Computed values

Compound  Symmetry  Theory  Remark  Result  observed
Zr3NiPt2ZnIn2  Amm2  DFT (r2SCAN)  -  calculated energy gap including spin-orbit interaction 0.00 eV  -
Ca3LaIn4  P4/mmm  DFT (r2SCAN)  -  lanthanum 5d occupation number per atom 2.2; lanthanum 5d band centre (filled states only, Fermi level at zero) -1.74 eV; lanthanum 4f occupation number per atom 0.1; lanthanum 4f band centre (filled states only, Fermi level at zero) -0.98 eV; indium 5s occupation number per atom 1.5; indium 5s band centre (filled states only, Fermi level at zero) -5.33 eV  -
Sr4Cu3Ga  Pmm2  DFT (r2SCAN)  -  calculated band gap Eg 0.0 eV  -
Mg2Rh5SiB2  P4/mbm  DFT (r2SCAN)  -  ρλ along the worst axis 36.7 ×10⁻¹⁶ Ω m²  -
Mg7Zr  I4/mmm  DFT (r2SCAN)  -  volume per atom 22 Å3/atom  -
LiCd3PS6  Cc  DFT (r2SCAN)  -  volume per atom 23 Å3/atom  -
Lu2Pd2In  P4/mbm  DFT (r2SCAN)  metallic, and in good metals electrons carry most of the heat  Pugh's ratio B/G 2.69; longitudinal wave velocity 3.73 km s⁻¹; shear wave velocity 1.86 km s⁻¹; mean sound speed 2.09 km s⁻¹; Debye temp. 226 K; κph,min 0.55 W/mK  Debye temperature 190 K (polycrystal, calorimetric, low-temperature specific heat)
SrAgSb2  P4/nmm  r²SCAN+rVV10  -  ε1 at 633 nm -3.5; ε″(633 nm) 2.6  -